scheelite-type NaO4I by PBEsol (remark: without LO-TO splitting) => highest Γ-point phonon frequency 812 cm^-1; vs experiment: highest zone-centre phonon = 847.3 cm⁻¹ (powder, 293 K, Raman)
AlSb (aluminum antimonide), (001) biaxial strain, ε = +1.5% by PBEsol => mass density 4.175 g/cc, average nearest-neighbour interatomic distance 2.679 angstrom, distance from aluminum to the closest atom in its first coordination shell 2.679 angstrom, maximum distance from Al to its first-shell neighbors 2.679 angstrom, (001) out-of-plane strain -1.514 %; vs experiment: unstrained AlSb (F-43m): density = 4.3 g/cm³
CsMgF3 [Pm-3m] by r2SCAN+D3(BJ) => ΔHf -3.49 eV atom⁻¹
wurtzite cadmium telluride by PBEsol => bulk modulus K 42 GPa; vs experiment: CdTe (zincblende, F-43m): bulk modulus = 42 GPa
B2 TlMg [Pm-3m, #221] by LDA => V/N 22.7 Å^3/atom; vs experiment: volume = 23.88 Å³/atom (diffraction)
rock-salt tantalum carbide [Fm-3m, #225], under 4 GPa by PET-OMAD-S (machine-learned potential) => Voigt–Reuss–Hill shear modulus 160.5 GPa, VRH-averaged elastic modulus E 413.3 GPa, single-crystal elastic constant C11 700.2 GPa, single-crystal elastic constant C12 135.6 GPa, single-crystal elastic constant C44 107.9 GPa, Poisson's ratio (Hill) 0.287; vs experiment: TaC (B1, Fm-3m) at ambient pressure: C11 = 550 GPa (single crystal, neutron data), C12 = 150 GPa (single crystal, neutron data), C44 = 153 GPa (single crystal, ultrasonics); TaC (Fm-3m) at ambient pressure: shear modulus = 221 GPa, Young's modulus = 560 GPa, Poisson's ratio = 0.24 (experiment of Brown et al. 1966)
epsilon-TiH2 [I4/mmm] by rSCAN (remark: doubtful: it includes the strain energy of another functional's geometry) => ΔHf -0.58 eV atom⁻¹; vs experiment: formation enthalpy = -144 kJ/mol (the most negative of five values that differ by 15%)
ordered CuBr0.75Cl0.25 [P-43m, #215] by r2SCAN (remark: doubtful: it includes the strain energy of another functional's geometry) => mixing enthalpy with respect to F-43m CuBr and F-43m CuCl 2.464 meV/atom
rutile tin dioxide, (001) biaxial strain, ε = -1.5% by GW (G₀W₀@PBE) => calculated E_gap 2.62 eV; vs experiment: unstrained SnO2 (P42/mnm): band gap = 3.6 eV (bulk)
AlCaSiH [P3m1, #156], (0001) biaxial strain, ε = -1% by revPBE+D3(BJ) => V/N 16.0 Å^3/atom
CuAu-ordered GaAlAs2 [P-4m2], +2.4% biaxial strain in the (110) plane by RPBE => V/N 25.3 Å^3/atom
TiNiSi [F-43m], at 15 GPa by PET-OMat-S (machine-learned potential) => V/N 13.3 Å^3/atom; vs experiment: TiNiSi (Pnma) at ambient pressure: volume = 13.19 Å³/atom (diffraction)
GaBNAs [P-6m2, #187], (0001) biaxial strain, ε = -0.5% by PBE+D3(BJ) => V/N 15.5 Å^3/atom
2H-tin disulfide by LDA (VWN) => CBM effective mass 0.36 m_0
breithauptite (nickel antimonide) [P6_3/mmc, #194], uniaxially strained by +3% along [0001] by PBEsol => intrinsic resistivity at 300 K 8.6 micro-ohm cm
NiAs-type CuSn [P6_3/mmc, #194], (0001) biaxial strain, ε = +2.4% by PBEsol => intrinsic resistivity at 300 K 6.4 micro-ohm cm